First-principles data

Crystal & Symmetry & System & Theory & Result & measured \\
\hline
Mg$_4$La$_4$Li$_3$CdIn$_4$ & P-43m, #215 & - & r2SCAN+SOC & density of states within about 0.4 eV of the Fermi level 0.419 states/eV per atom & - \\
NbGeO$_4$ & Cmmm, #65 & +2% biaxial strain in the (001) plane, other dimensions held & PBEsol+DMFT & calculated band gap 0.00 eV & - \\
RuCo$_2$AlC & P4/mmm, #123 & - & optPBE-vdW & magnetic moment 0.19 μB/atom & - \\
ThCu$_2$Sb$_2$ & P-3m1, #164 & +2.25% biaxial strain in the (0001) plane & OFR2 & calculated band gap 0.00 eV & - \\
Al$_2$Cr$_2$C$_3$ & C2/m, #12 & - & GGA-PBEsol & formation energy 0.10 eV/atom & - \\
Pd$_9$InPb$_2$ & P-3m1, #164 & - & GGA-PBEsol & volume 16.2 Å³/atom & - \\
CH$_3$Cl$_3$Sn & Pnma, #62 & - & HSE06+D3 & lattice constant a 6.393 Å; lattice constant b 10.06 Å; lattice constant c 10.65 Å; density 2.329 g/cm³; mean distance to the nearest neighbour 1.679 Å; shortest distance from H to its first shell of neighbours 1.087 Å & a = 6.411, b = 9.564, c = 10.637 Å (293 K, diffraction, on the paper's own axes) \\
ScNb$_4$Fe$_5$ & P4/mmm, #123 & -1.2% uniaxial strain along [100] & r²SCAN & magnetic moment 0.37 μB/atom & - \\
Sc$_3$CuAu & P2/m, #10 & - & GGA-PBEsol & bulk modulus 86 GPa & - \\
Pt$_2$Ge & P6$_3$/mmc, #194 & - & PET-OMat-S (machine-learned potential) & volume 16.0 Å³/atom & - \\
La$_4$Y$_2$C$_3$Se$_3$ & C2/m, #12 & - & GGA-PBEsol & volume 22.4 Å³/atom & - \\
Cs$_2$HfF$_4$Br$_2$ & C2/m, #12 & - & SOGGA & calculated smallest direct gap 5.016 eV & - \\
Li2HfF6 & P-31m & at 6 GPa & r²SCAN & lowest optical phonon at the zone centre (negative if imaginary) 146.1 cm⁻¹; mean electronic relative permittivity 2.288; long-wavelength refractive index (mean over directions) 1.512; birefringence (extraordinary less ordinary index) 0.004 & - \\
rosiaite (PbSb$_2$O$_6$) & - & +0.75% uniaxial strain along [1-100] & GGA-PBEsol & volume 14.7 Å³/atom & unstrained PbSb2O6 (P-31m): volume = 14.54 Å³/atom (diffraction) \\
ordered Zr$_{0.2}$Ti$_{0.8}$Se$_2$ & P-3m1, #164 & at 2 GPa & r2SCAN+D3(BJ) & lattice constant a 3.557 Å; lattice constant c 29.24 Å; density 5.558 g/cm³; mean distance to the nearest neighbour 2.563 Å; shortest distance from Zr to its first shell of neighbours 2.641 Å; longest distance from Zr to its first shell of neighbours 2.641 Å & - \\
FeSbSe & P21/c & +2.4% biaxial strain in the (001) plane & HSE & calculated smallest direct gap 1.421 eV; energy relative to the unstrained cell 16.63 meV/atom; mean in-plane stress, positive in tension 6.040 GPa & - \\
ScYAsSb & R3m, #160 & - & r²SCAN & elastic constant C33 125.1 GPa; elastic constant C44 61.01 GPa; Poisson's ratio (Hill average) 0.240; longitudinal speed of sound in a polycrystal 5.025 km/s; transverse speed of sound in a polycrystal 2.938 km/s; elastic Debye temperature 331.8 K & - \\
PbGeP2 & I-42d & on the lattice of CdGeP2 & r²SCAN & density of states within about 0.2 eV of the Fermi level 0.263 states/eV per atom & - \\
Ba$_2$CaF$_6$ & I4/mmm, #139 & - & HSEsol & calculated band gap 8.19 eV & - \\
Ge$_2$PbSe$_2$Te$_2$ & C2/m, #12 & - & r2SCAN+rVV10 & calculated band gap 0.00 eV & - \\
ZrIr$_6$Al & P4/mmm, #123 & -1% uniaxial strain along [001] & GGA-PBEsol & density of states within about 0.2 eV of the Fermi level 0.836 states/eV per atom; energy relative to the unstrained cell 0.969 meV/atom; uniaxial stress, positive in tension -2.330 GPa & - \\
V5WRu4 & P4/mmm & - & rev-vdW-DF2 & volume 13.6 Å³/atom & - \\
IrCu$_6$ & R-3m, #166 & +0.5% uniaxial strain along [0001] & r²SCAN & mean transverse strain -0.120 % & - \\
KVHFBr2 & Pmmm & - & GGA-PBEsol & density of states within about 0.2 eV of the Fermi level 0.490 states/eV per atom; spin polarisation near the Fermi level 100 %; largest spin moment on one atom 1.807 μB & - \\